Simulation summary

We ran SCAN on orthorhombic Pb6PtNiSrBa [#38] and found that its DOS within ~0.4 eV of EF is 0.416 states/eV per atom. In the lab, FeGe (P6/mmm) shows an ordered moment of 1.6 μB (single crystal, for Fe, 4.2 K, single-crystal neutron diffraction). When hexagonal FeGe [P6/mmm] is calculated with LDA (VWN), the DOS within ~0.4 eV of EF is 0.907 states/eV per atom, the spin polarisation near the Fermi level is -57.91 % and the maximum local spin moment is 1.273 μB. When the W_Sc defect (site 2 of 3) in orthorhombic Sc3Se2 (scandium selenide) [#62] (1/24 substitution) is calculated with DFT (r2SCAN), the DOS within ~0.4 eV of EF is 0.571 states/eV per atom. We ran DFT-PBEsol on Sb substituting for Sn in Rh4Zn2SnSi [P4/mmm] (1 in 4) and found that its DOS within ~0.4 eV of EF is 0.327 states/eV per atom. We ran r2SCAN-L on a neutral In-on-As antisite in Ta4InC2As [P-6m2] (32-atom cell) and found that its DOS within ~0.4 eV of EF is 0.372 states/eV per atom. We ran WC on the Ni_Co defect in monoclinic intermetallic Mg4Co [#15] (1/6 substitution) and found that its DOS within ~0.4 eV of EF is 0.549 states/eV per atom, its spin polarisation near the Fermi level is -30.03 %, its net spin magnetisation per cell is 4.375 μB and its maximum local spin moment is 1.054 μB. When the V_Ag⁰ defect in orthorhombic intermetallic AgCu9 [#65] (cell size N_atoms = 50) is calculated with HISS, the DOS within ~0.4 eV of EF is 0.189 states/eV per atom. When Sb substituting for Nb in NbW2S3Se3 [P3m1] (1 in 4) is calculated with r2SCAN+D3(BJ), the DOS within ~0.4 eV of EF is 0.152 states/eV per atom. When the Cd_Ga defect in cubic intermetallic WCr4Ga [#216] (1/4 substitution) is calculated with WC, the DOS within ~0.4 eV of EF is 0.678 states/eV per atom. We ran MS1 on Zr5Te4 [I4/m] and found that its DOS within ~0.4 eV of EF is 0.640 states/eV per atom. When monoclinic Sc4Y2P2As3Sb [#8] is calculated with DFT (r2SCAN), the DOS within ~0.4 eV of EF is 0.118 states/eV per atom, the G_VRH is 55.27 GPa, the polycrystalline Young's modulus (Hill) is 136.3 GPa, the Sc6P2As3Sb–Y6P2As3Sb mixing energy (C2/m endmembers as reference) is 29.08 meV atom⁻¹, the polycrystalline Poisson's ratio ν (Hill average) is 0.233 and the polycrystalline longitudinal elastic wave velocity vl is 5.763 km/s. We ran HISS on the P_i⁰ defect in tetragonal Y4P3Se [#139] (cell size N_atoms = 32) and found that its DOS within ~0.4 eV of EF is 0.201 states/eV per atom.